DFT results

Compound & Symmetry & Case & Functional & Remark & Result & lab value \\
\hline
TiLu$_2$MgO$_6$ & P2$_1$/c, no. 14 & neutral Li at an interstitial site, simulation box of 40 atoms & r2SCAN & - & largest displacement of a host atom 0.290 Å & - \\
In$_2$Pd$_9$Y & P4/mmm, no. 123 & neutral O at an interstitial site, 24-atom simulation cell, with respect to the elemental phases & SevenNet-l3i5 (machine-learned potential) & - & defect formation energy -0.90 eV & - \\
AuRh$_4$Ti$_3$ & R$\bar{3}$m, no. 166 & - & HSE12s & - & density of states within about 0.4 eV of the Fermi energy 0.510 states/eV per atom & - \\
Cs5AuAs2 & R-3m & (11-20) surface, 15.3 Å film & HSE06 & - & ionization potential 2.07 eV & - \\
ZnScMg$_2$ & P4mm, no. 99 & - & PBEsol & - & density of states within about 0.4 eV of the Fermi energy 0.689 states/eV per atom & - \\
Al$_5$NiPt$_2$Ru$_2$ (110) surface & P4/mmm, no. 123 & 4.3 Å thick & r2SCAN & - & work function Φ 4.90 eV & - \\
ScK$_3$H$_2$F$_4$ & C2/m, no. 12 & - & evGW0@PBEsol & - & calculated E$_{gap}$ 7.90 eV & - \\
RbPO2H2 & Pnma & - & HSE06 & - & calculated largest spacing between adjacent energy levels near the Fermi level 6.699 eV; calculated energy gap between occupied and unoccupied states 6.699 eV & - \\
C$_4$MoTi$_2$W & R3m, No. 160 & - & HSEsol & - & density of states within about 0.2 eV of the Fermi energy 0.282 states/eV per atom & - \\
Hg$_2$NaKBr$_6$ & R$\bar{3}$, no. 148 & neutral Hg vacancy defect, simulation box of 40 atoms & HISS & - & calculated largest spacing between adjacent energy levels near the Fermi level 3.047 eV; total spin magnetic moment of the cell 2 μB; maximum spin magnetic moment on a single atom 0.163 μB & - \\
Ni2Mo3O8 & P63mc & H substituting for O (next to 2 Mo and 2 Ni), 1 in 16 & r2SCAN+rVV10 & doubtful: the cells may differ in a second way, such as a distortion that only some of them made, so their differences needn't come from the stated change & maximum spin magnetic moment on a single atom 1.650 μB & - \\
Zn$_3$AuPd$_2$ & P4/mmm, no. 123 & neutral antisite Zn on the Pd sublattice, simulation box of 24 atoms & r2SCAN-L & - & density of states within about 0.4 eV of the Fermi energy 0.328 states/eV per atom & - \\
Hf3B2Bi & P63/mmc & neutral N interstitial, 36-atom cell & r2SCAN & - & largest displacement of a host atom 0.204 Å & - \\
Si$_4$C (110) surface & I4$_1$/amd, no. 141 & 9.9 Å thick & HSE06 & - & calculated E$_{gap}$ 0.00 eV & Si0.8C0.2 (alloy, amorphous): band gap = 2.0 eV (film, plasma-deposited from SiH4 and C2H4) \\
WSSe & Pnnm, no. 58 & - & HSE06+D3(BJ) & - & calculated largest spacing between adjacent energy levels near the Fermi level 1.486 eV; calculated energy gap between occupied and unoccupied states 1.486 eV & WSSe (P3m1): optical gap = 1.89 eV (film, 1 layer, 4 K, reflectance contrast and photoluminescence) \\
Cd2SSe & Pmmn & (100) surface, 5.8 Å film & PBEsol & - & work function Φ 4.97 eV & - \\
SnCs$_3$Sb$_3$ & Cm, no. 8 & - & PBEsol & doubtful: it relaxed to a cell whose proportions differ from the given one's by over 8% & cell volume per atom 43.4 A^3/atom & - \\
NaMn3O6 & C2/m & (010) surface, 12.6 Å film & r2SCAN & - & γ$_{surf}$ 0.96 J/m2 & - \\
FeCaO$_2$Cl (100) surface & C2/m, no. 12 & 9.4 Å thick & HSE03 & not the ground state; doubtful: this k-mesh is coarse for a metal & electron affinity (EA) 4.80 eV & - \\
AgRuSr$_2$O$_6$ & R3, no. 146 & Ba-on-Sr substitution (6-fold site), on 1 of 8 sublattice sites & optPBE-vdW & - & total spin magnetic moment of the cell 4 μB; maximum spin magnetic moment on a single atom 0.916 μB & - \\
Pd$_7$Ti & I4/mmm, no. 139 & - & r2SCAN & - & density of states within about 0.2 eV of the Fermi energy 0.819 states/eV per atom & - \\
ordered CdS$_{0.4}$Se$_{0.6}$ (100) surface & C2, no. 5 & 4.7 Å thick & MACE-MPA-0 (machine-learned potential) & - & γ$_{surf}$ 0.45 J/m2 & - \\
ZrTe2 & C2/m & (010) surface, 5.8 Å film & r2SCAN & - & average nearest-neighbor distance 2.891 Å; z$_{max}$ − z$_{min}$ of the slab's atomic positions 4.476 Å; shortest interatomic distance 2.810 Å & - \\
Au$_3$PdLu & Cm, no. 8 & - & PET-OMat-S (machine-learned potential) & - & Hill-averaged shear modulus G$_H$ 39.78 GPa; polycrystalline Young's modulus (Hill) 107.6 GPa; largest normal-mode wavenumber at the simulation cell's Brillouin-zone center 127.8 cm⁻¹; mixing enthalpy with respect to I4/m LuPd$_4$ and I4/m LuAu$_4$ -31.94 meV per atom; Poisson's ratio (Voigt–Reuss–Hill average) 0.352; polycrystalline longitudinal elastic wave velocity v$_l$ 3.327 km/s & - \\